Within SevenNet-l3i5+D3(BJ) (machine-learned potential), K2CdF2I2 (P4/mmm) is found to have a volume of 30.2 Å³ per atom.

Within DFT-PBE, a freestanding sheet of SnO is found to have an electron affinity of 3.22 eV.

Experimentally, Ta (Im-3m) has a shear modulus of 70 GPa, a Young's modulus of 186 GPa (wire), a C11 of 267 GPa (bcc, single crystal, 298 K) and a C12 of 161 GPa (single crystal, 300 K). Ta (Im-3m) was studied in DFT (LDA), where its density of states within about 0.2 eV of the Fermi level equals 1.289 states/eV per atom, its mean Fermi velocity equals 6.310 10⁵ m/s, its shear modulus (Hill average) equals 64.95 GPa, its Young's modulus (Hill average) equals 177.2 GPa, its elastic constant C11 equals 299.9 GPa and its elastic constant C12 equals 175.9 GPa.

SnBi (I-4m2) ((100) in-plane biaxial strain of +1.2%) was studied in DFT (r2SCAN) (remark: without LO-TO splitting), where its highest zone-center phonon equals 85 cm⁻¹.

VCoSi (F-43m) was studied in DFT (LDA), where its formation energy equals -0.65 eV per atom.

Experimentally, InP (zinc blende (B3), F-43m) has a highest zone-centre phonon of 306.9 cm⁻¹ (confocal micro-Raman). wurtzite InP was studied in rSCAN (remark: without LO-TO splitting), where its highest zone-center phonon equals 331 cm⁻¹.

Within DFT (r2SCAN), H4NF (P6_3mc) ((0001) in-plane biaxial strain of -1%) is found to have a calculated smallest direct gap of 6.833 eV.

PtIr3Ge4 (Pm) was studied in RPBE (remark: doubtful: it includes the strain energy of another functional's geometry), where its formation energy equals -0.33 eV per atom.

Within DFT-PBEsol, Ca3Ga8 (Immm) is found to have a density of states within about 0.4 eV of the Fermi level of 0.351 states/eV per atom.

When unstrained AlAs (zinc blende, F-43m) is measured, the highest zone-centre phonon is 363 cm⁻¹ (Raman). wurtzite AlAs (P6_3mc) (constrained to the GaAs lattice) was studied in DFT-PBE (remark: without LO-TO splitting), where its highest zone-center phonon equals 343 cm⁻¹.

In3As2Sb (Imm2) was studied in PET-OMat-S (machine-learned potential), where its elastic Debye temperature equals 212.7 K.

ScMg2Se3F (P-6m2) ((0001) in-plane biaxial strain of -3%) was studied in DFT-PBEsol (remark: doubtful), where its static dielectric constant equals 19.0.

Experiment gives SiC (R3m) a volume of 10.33 Å³/atom (diffraction). Within RPBE, 4H-SiC (P6_3mc) is found to have a volume of 10.7 Å³ per atom.

Measurements on Fe (Im-3m) find a saturation moment per atom of 2.218 μB (0 K). bcc Fe (Im-3m) was studied in DFT-PBEsol, where its magnetic moment equals 2.09 μB per atom.

Within DFT-PBEsol, Pb2MgSSe2 (Immm) (+3% biaxial strain parallel to (010), zero out-of-plane strain) is found to have an energy relative to the unstrained cell of 20.05 meV/atom and a mean in-plane stress, positive in tension of 3.954 GPa.

When unstrained NaHF2 (R-3m) is measured, the volume is 11.98 Å³/atom (diffraction). NaHF2 (R-3m) (uniaxially strained by -3.6% along [0001]) was studied in MACE-MPA-0 (machine-learned potential), where its volume equals 12.6 Å³ per atom.

Within SevenNet-0 (machine-learned potential), ordered In0.5Al0.5N (P3m1) is found to have an elastic constant C44 of 56.30 GPa, a Poisson's ratio (Hill average) of 0.312, a Vickers hardness (empirical estimate) of 10.40 GPa, a longitudinal speed of sound in a polycrystal of 6.875 km/s, a transverse speed of sound in a polycrystal of 3.597 km/s and an elastic Debye temperature of 506.3 K.

Within PBE+U, Tl4MnInF9 (Pmc21) is found to have a magnetic moment of 0.33 μB per atom.

ordered Ge0.7Si0.3 (R3m) (at a pressure of 2 GPa) was studied in DFT-PBEsol, where its hole mass (harmonic mean over directions) equals 0.087 m_e.

Within DFT-PBE, Zr7Nb2 (P-6m2) (constrained to the Ti7Nb2 lattice) is found to have a density of states within about 0.2 eV of the Fermi level of 1.068 states/eV per atom.

Cr2WHfN4 (P3m1) ((0001) in-plane biaxial strain of -3%) was studied in DFT (r2SCAN) (remark: doubtful), where its density of states within about 0.4 eV of the Fermi level equals 0.468 states/eV per atom, its energy relative to the unstrained cell equals 38.08 meV/atom and its mean in-plane stress, positive in tension equals -21.88 GPa.

Within DFT (LDA), ordered Mg0.25Zn0.75S (Pmm2) ((001) in-plane biaxial strain of +2%) is found to have a hole mass (harmonic mean over directions) of 0.446 m_e, an energy relative to the unstrained cell of 3.757 meV/atom and a mean in-plane stress, positive in tension of 1.486 GPa.

Within rev-vdW-DF2, SnGe4STe4 (R3m) (uniaxially strained by +1% along [11-20]) is found to have a calculated band gap of 0.50 eV.

Experimentally, LaSO (Cmce) has an optical gap of 2.56 eV (the onset of absorption within the sulphur pairs, at an unstated temperature, by diffuse reflectance, on a powder). Within r2SCAN0, LaSO (Cmce) (uniaxially strained by +0.75% along [100]) is found to have a calculated band gap of 3.35 eV.

Within DFT-PBEsol, Mn2FePd3 (Pmmm) (remark: not the ground state) is found to have a volume of 13.9 Å³ per atom.

Experiment gives SbNbO4 (Pna21) a band gap of 3.1 eV (powder, diffuse reflectance). SbNbO4 (P21/c) (started as P21/c) was studied in HSE06@PBE, where its calculated band gap equals 3.71 eV.

InGa3P3As (Cm) was studied in HSE06@PBE, where its calculated band gap equals 1.46 eV.

In2AlAsSb2 (Imm2) ((001) in-plane biaxial strain of -4.5%) was studied in DFT-PBE, where its calculated band gap equals 0.00 eV.

ordered Hf0.5Zr0.5O2 (P-4m2) was studied in DFT-PBE, where its lowest optical phonon at the zone centre (negative if imaginary) equals 54.30 cm⁻¹ and its mean electronic relative permittivity equals 5.256.

Within DFT (LDA), CrNbTe4 (P2/m) (constrained to the CrVTe4 lattice) is found to have a density of states within about 0.2 eV of the Fermi level of 0.549 states/eV per atom, a spin polarisation near the Fermi level of 0.70 % and a largest spin moment on one atom of 2.438 μB.

Within DFT-PBEsol, Pt3Ni3Ge2Si (Pm) (-3% biaxial strain in the (001) plane) is found to have a longest distance from Ge to its first shell of neighbours of 2.788 Å and a strain normal to the (001) plane of 3.979 %.

Within SevenNet-0+D3(BJ) (machine-learned potential), ordered GaTe0.5Se0.5 (R3m) ((0001) in-plane biaxial strain of +2%) is found to have an energy relative to the unstrained cell of 4.846 meV/atom and a mean in-plane stress, positive in tension of 1.405 GPa.